| Crystal | Symmetry | System | Functional | Remark | Result | experimental value |
|---|---|---|---|---|---|---|
| K2CdSnS4 | I-42m, no. 121 | - | PET-MAD-S 1.6 (machine-learned potential) | - | incompressibility 27 GPa | - |
| Gd3RbK2S6 | C2/m, no. 12 | - | HSE | - | lowest ω_opt(Γ) (< 0 if imaginary) 77.88 1/cm | - |
| InSbSTe2 | C2/m, no. 12 | - | optB88-vdW | - | computed E_gap 0.31 eV | - |
| Al3PAs2 | P6_3mc, no. 186 | - | GGA-PBEsol | - | S-wave velocity of the polycrystalline material 3.491 km s⁻¹; Debye temperature ΘD from the average sound velocity 413.0 K | - |
| w-AlN | - | ε_biax = -1.5% in the (11-20) plane | PET-OMAD-S (machine-learned potential) | - | strain-induced change in total energy 5.863 meV atom⁻¹; mean in-plane stress σ∥ (positive = tensile) -5.844 GPa | - |
| MgHfNiPd | Cmm2, no. 35 | - | HSE | - | computed E_gap 0.00 eV | - |
| TiMoPtAl | Pmmm, no. 47 | - | r²SCAN | - | DOS near EF (about ±0.2 eV) 0.806 states/eV per atom; Fermi velocity averaged over the Fermi surface 3.291 10⁵ m/s; Drude ħω_p (rms average over x, y and z) 4.686 eV; product of resistivity and electron mean free path, averaged over directions 9.294 10⁻¹⁶ Ω m² | - |
| L10 CoPd | - | - | EAM (force field) | - | lowest ω_opt(Γ) (< 0 if imaginary) 178.7 1/cm | - |
| cubic perovskite SrFeO3 | Pm-3m, no. 221 | +3% axial strain in the [001] direction | r²SCAN | - | net magnetization 0.79 Bohr magnetons per atom | unstrained SrFeO3 (Pm-3m): saturation moment per atom 0.7 μB (in a saturating field, 4 K, pulsed-field magnetization along [111]) |
| Cu4TiTe2S2 | Fmm2, no. 42 | - | GGA-PBEsol | doubtful | average high-frequency dielectric constant 12.26; long-wavelength refractive index n∞ averaged over polarisation directions 3.502 | - |
| Mg2TiO4 | C2/m, no. 12 | - | RS-DDH | - | computed E_gap 5.07 eV | - |
| ScZrCu2 | P4mm, no. 99 | - | MS-B86bl | - | average volume per atom 17.3 Å³ per atom | - |